Computed values

With r²SCAN+D3(BJ)-ATM, we obtain for a neutral Mo antisite on the Ti site (Mo(Ti)) in Mo₆Ti₂CN₃ (C2) (36-atom cell) a DOS near E_F (about ±0.4 eV) of 0.438 states/eV per atom.

With DFT (r2SCAN), we obtain for a sheet of Sn2Se3 (R-3m) (3 layers) a WF of 5.04 eV.

Calculations on P-site Br (Br(P)) in Y₆SbP₂Se₃ (P1̄) (1 in 6) with hybrid DFT (HSE06) yield a DOS near E_F (about ±0.4 eV) of 0.294 states/eV per atom.

With DFT (r2SCAN), we obtain for Ru substituting for Fe in FeIr2 (P-3m1) (1 in 9) a substitution energy of 0.33 eV.

With DFT (r2SCAN), we obtain for MoCaBa₂O₆ (C2/m) a calculated lowest direct band-gap energy E_dir of 2.587 eV.

Calculations on the Cr₅V(010) surface (Cmmm) (12.0 Å film) with r²SCAN+rVV10 yield a WF of 4.97 eV.

Calculations on Ge-site Fe (Fe(Ge)) in CaIrO3-type magnesium metagermanate (16.7% Fe) with hybrid DFT (HSE06) (remark: doubtful: the run may have ended in a false, metastable or unconverged electronic or spin state) yield a calculated largest eigenvalue gap in the neighborhood of the Fermi level of 3.316 eV, a calculated HOMO-LUMO energy gap ΔE_HL of 3.316 eV, a total spin moment per cell of 2 μ_B and a largest local spin magnetic moment μ_spin of 1.883 μ_B. Experimentally, undoped MgGeO3 (Pbca) has an optical gap of 5.68 eV (polycrystal, 295 K, diffuse reflectance).

Calculations on the Ru₆ZrSc₅(001) surface (Immm) (13.5 Å film) with DFT (r2SCAN) yield a calculated bandgap energy of 0.00 eV.

Calculations on a free-standing 2D crystal of BiYO₂I₂ (P4mm) (3 layers) with r²SCAN+D3(BJ) yield a cleaving energy of 0.29 J m⁻².

Calculations on a neutral Te vacancy (V(Te)) (4-fold site) in a sheet of MnTaTe₂ (32-atom cell, from the pure elements) with DFT (PBEsol) yield an energy of formation of 2.69 eV.

Calculations on the VMgO₃(110) surface (Cmcm) (14.0 Å film) with N12-SX yield an ionization potential (IP) of 5.45 eV.

Calculations on the SrSbAsO₆(112̄0) surface (P312) (5.1 Å film) with MACE-MPA-0 (machine-learned potential) yield a γ_surf of 0.86 J m⁻².

With DFT (PBEsol), we obtain for neutral H in an interstitial position (Hᵢ) in RhYGe (Pnma) (24-atom cell) a DOS near E_F (about ±0.4 eV) of 0.509 states/eV per atom.

Calculations on a free-standing 2D crystal of TiZr₂Se₃Te₃ (Cm) (2 layers) with MS0 yield a DOS near E_F (about ±0.2 eV) of 0.192 states/eV per atom.

Calculations on the CoFe₅Hf₆(001) surface (Immm) (6.6 Å film) with DFT (r2SCAN) (remark: doubtful) yield a WF of 4.50 eV.

Calculations on a neutral F interstitial (Fᵢ) in OsRb₂F₂Cl₄ (C2/m) (36-atom cell) with DFT (PBEsol) yield a calculated HOMO-LUMO energy gap ΔE_HL of 0.000 eV.

Calculations on the Hf₄MgN₅(100) surface (I4/m) (10.6 Å film) with DFT (PBEsol) yield a WF of 2.47 eV.

Calculations on Al₂Ga₃PAs₄ (Cm) with DFT (r2SCAN) yield a calculated bandgap energy of 1.73 eV.

With HSE12, we obtain for a neutral Cl vacancy (site 1 of 2) in BaZnCl4 (Pbcn) (24-atom cell) a calculated largest eigenvalue gap in the neighborhood of the Fermi level of 3.201 eV, a calculated HOMO-LUMO energy gap ΔE_HL of 1.909 eV, a total spin moment per cell of 1 μ_B and a largest local spin magnetic moment μ_spin of 0.226 μ_B.

With LDA+SOC, we obtain for In-site Al (Al(In)) in 2H-indium(III) arsenide (12.5% Al) a calculated HOMO-LUMO energy gap ΔE_HL of 0.000 eV.

With DFT (r2SCAN), we obtain for PbAgNaSe₂ (P2/c) a calculated bandgap energy of 1.20 eV.

With HSEsol, we obtain for a (010)-oriented film of Ni₃Pt₃Co (about 7 Å thick (on the ordered crystal's own axes), with Pd for the outermost Pt) a DOS near E_F (about ±0.2 eV) of 0.324 states/eV per atom, a spin polarization around the Fermi energy of -14.71 % and a largest local spin magnetic moment μ_spin of 2.389 μ_B.

With DFT (LDA), we obtain for a (010)-oriented surface of cobalt phosphosulfide (CoPS) (P2₁/c) (10.7 Å film) a γ_surf of 1.90 J m⁻².

Calculations on Ni₅ZrSc₄ (P4/mmm) with DFT (PBEsol) yield a B_0 of 119 GPa.